First-principles data

HSE run on TiSTe, 2D form, on the lattice of HfSTe (remark: doubtful: the step to a band edge, which was taken from another method's bands, may not hold here) finished: conduction band minimum below the vacuum level = 5.0 eV
GGA-PBEsol run on C15 ZrZn₂ [Fd-3m], at 5 GPa finished: mean atomic volume = 15 Å3/atom [expt.: ZrZn2 (Fd-3m) at ambient pressure: volume 16.86 Å³/atom (diffraction)]